{"formula": "Ca2Zn2Ga", "sg": "C2/m", "xc": "r2SCAN meta-GGA", "modulus of rigidity [GPa]": 27.0, "modulus of elasticity in tension [GPa]": 67.6, "Poisson's ratio σ": 0.25, "D_calc [g/cm3]": 4.07, "K [GPa]": 45.0, "Ranganathan–Ostoja-Starzewski anisotropy index": 0.17}
{"formula": "Pd8Cu2S", "sg": "Immm", "xc": "r2SCAN meta-GGA", "volume-normalized absorption cross section of a small nanosphere in water (400–700 nm) [μm²/μm³]": 18, "volume-normalized absorption cross section of a small nanosphere in water (700–1350 nm) [μm²/μm³]": 4.5}
{"formula": "Ba2MnSi2O7", "sg": "P-421m", "xc": "r2SCAN+U", "max. atomic-sphere spin moment ms [Bohr magnetons]": 4.08, "mean spin splitting ⟨ΔEs⟩ of the filled bands (topmost 1 eV) [eV]": 0.000, "average spin splitting in the lowest 1 eV of unoccupied states [eV]": 0.00, "energy of the lowest competing magnetic order relative to the lowest altermagnetic order [meV per magnetic atom]": 0.1, "experimental value": "ordered moment = 4.1 μB (powder, for Mn, neutron diffraction at 0.53 TN)"}
{"formula": "lanthanum zinc titanate", "sg": "R-3", "xc": "r2SCAN meta-GGA", "effective mass of electrons [m0]": 5.90}